First-principles data

Calculations on Y2MnO8As [#119] with r2SCAN+U shifted to the HSE06 gap yield a n_⊥c (λ = 589 nm) of 1.93 and a refractive index along the c axis at 589 nm of 2.10. With r2SCAN+rVV10 shifted to the HSE06 gap, we obtain for In2SiSe3 [#2] a 589 nm refractive index along an indicatrix axis inclined at 29° to b of 3.59, a 589 nm refractive index along an indicatrix axis inclined at 24° to a of 3.67 and a n at 589 nm along the indicatrix axis 13° from the crystallographic c axis of 3.93. Calculations on Ca3SF3 [#148] with r2SCAN shifted to the HSE06 gap yield a n_⊥c (λ = 589 nm) of 2.51 and a refractive index along the c axis at 589 nm of 3.06. With r2SCAN shifted to the HSE06 gap, we obtain for ScVO4 [P2/c] a refractive index along the b axis at 589 nm of 2.42, a n at 589 nm along the indicatrix axis 8° from the crystallographic c axis of 2.45 and a refractive index at 589 nm nearly normal to the bc plane of 2.67. With r2SCAN+rVV10 shifted to the HSE06 gap, we obtain for URa2S4 [#55] a RI at 589 nm (along a) of 2.23, a refractive index along the b axis at 589 nm of 2.22 and a refractive index along the c axis at 589 nm of 2.34. Calculations on POF [#4] with r2SCAN+rVV10 shifted to the HSE06 gap yield a 589 nm refractive index along an indicatrix axis inclined at 10° to a of 1.60, a n at 589 nm along the indicatrix axis 27° from the crystallographic c axis of 1.70 and a refractive index along the b axis at 589 nm of 1.75. With r2SCAN shifted to the HSE06 gap, we obtain for TiNb2O7 [Cm] a n at 589 nm along the indicatrix axis 7° from the crystallographic c axis of 2.25, a refractive index along the b axis at 589 nm of 2.27 and a refractive index at 589 nm nearly normal to the bc plane of 2.29. When TiNb2O7 (alloy, C2/m) is measured, the refractive index is 2.37 (at 589 nm, spectroscopic ellipsometry). Calculations on RbKReH9 [Pnma] with r2SCAN shifted to the HSE06 gap yield a RI at 589 nm (along a) of 1.72, a refractive index along the b axis at 589 nm of 1.71 and a refractive index along the c axis at 589 nm of 1.72. With r2SCAN+rVV10 shifted to the HSE06 gap, we obtain for C13H9N2O3ReS [#2] a n at 589 nm along the indicatrix axis 32° from the crystallographic c axis of 1.91, a 589 nm refractive index along an indicatrix axis inclined at 26° to a of 2.11 and a 589 nm refractive index along an indicatrix axis inclined at 24° to b of 2.26. With r2SCAN shifted to the HSE06 gap, we obtain for manganese silicon nitride [#33] a RI at 589 nm (along a) of 2.29, a refractive index along the b axis at 589 nm of 2.27 and a refractive index along the c axis at 589 nm of 2.29. Calculations on AuBiBaSe3 [#11] with r2SCAN+rVV10 shifted to the HSE06 gap yield a refractive index along the b axis at 589 nm of 3.45, a refractive index approximately perpendicular to (001) at a wavelength of 589 nm of 3.51 and a 589 nm refractive index along an indicatrix axis inclined at 8° to a of 3.61. With r2SCAN+U shifted to the HSE06 gap, we obtain for PdNi2F8 [#12] a n at 589 nm along the indicatrix axis 7° from the crystallographic c axis of 1.82, a refractive index along the b axis at 589 nm of 2.04 and a refractive index at 589 nm nearly normal to the bc plane of 2.07. Calculations on ordered inverse spinel lithium iron(II) chloride with r2SCAN+U shifted to the HSE06 gap yield a RI at 589 nm (along a) of 1.76, a refractive index along the b axis at 589 nm of 1.78 and a refractive index along the c axis at 589 nm of 1.79. Calculations on SnTlPS4 [#33] with r2SCAN+rVV10 shifted to the HSE06 gap yield a RI at 589 nm (along a) of 2.97, a refractive index along the b axis at 589 nm of 3.02 and a refractive index along the c axis at 589 nm of 2.96. Calculations on LiRbSiH6 [#149] with r2SCAN shifted to the HSE06 gap yield a n_⊥c (λ = 589 nm) of 1.74 and a refractive index along the c axis at 589 nm of 1.72. With r2SCAN shifted to the HSE06 gap, we obtain for ZnAgTlF6 [#163] a n_⊥c (λ = 589 nm) of 1.72 and a refractive index along the c axis at 589 nm of 1.68. Calculations on C12H6N2O2S2 [#14] with r2SCAN+rVV10 shifted to the HSE06 gap yield a refractive index along the b axis at 589 nm of 1.84, a n at 589 nm along the indicatrix axis 11° from the crystallographic c axis of 2.25 and a 589 nm refractive index along an indicatrix axis inclined at 36° to a of 2.44. With r2SCAN+U shifted to the HSE06 gap, we obtain for MnYbF6 [#2] a 589 nm refractive index along an indicatrix axis inclined at 14° to a of 1.51, a n at 589 nm along the indicatrix axis 15° from the crystallographic c axis of 1.52 and a refractive index at 589 nm nearly normal to the ac plane of 1.72. With r2SCAN+rVV10 shifted to the HSE06 gap, we obtain for C26H10F8 [P-1] a 589 nm refractive index along an indicatrix axis inclined at 4° to a of 1.53, a 589 nm refractive index along an indicatrix axis inclined at 17° to b of 2.10 and a refractive index approximately perpendicular to (001) at a wavelength of 589 nm of 2.52. With r2SCAN+rVV10 shifted to the HSE06 gap, we obtain for MgCaBaP2 [#36] a RI at 589 nm (along a) of 3.19, a refractive index along the b axis at 589 nm of 3.24 and a refractive index along the c axis at 589 nm of 3.12. Calculations on CrCmS3 [#62] with r2SCAN shifted to the HSE06 gap yield a RI at 589 nm (along a) of 3.90, a refractive index along the b axis at 589 nm of 3.97 and a refractive index along the c axis at 589 nm of 3.69. Calculations on Ho2PrCs3S6 [#12] with r2SCAN+rVV10 shifted to the HSE06 gap yield a n(589 nm, E ⊥ ab) of 2.23, a refractive index along the b axis at 589 nm of 2.31 and a RI at 589 nm (along a) of 2.31. Calculations on Mg3FeCr8O16 [P1] with r2SCAN+U shifted to the HSE06 gap yield a 589 nm refractive index along an indicatrix axis inclined at 45° to b of 2.12, a n at 589 nm along the indicatrix axis 31° from the crystallographic c axis of 2.14 and a RI at 589 nm (along a) of 2.14. With r2SCAN+rVV10 shifted to the HSE06 gap, we obtain for AuCeFrS3 [#63] a RI at 589 nm (along a) of 3.57, a refractive index along the b axis at 589 nm of 2.61 and a refractive index along the c axis at 589 nm of 3.84.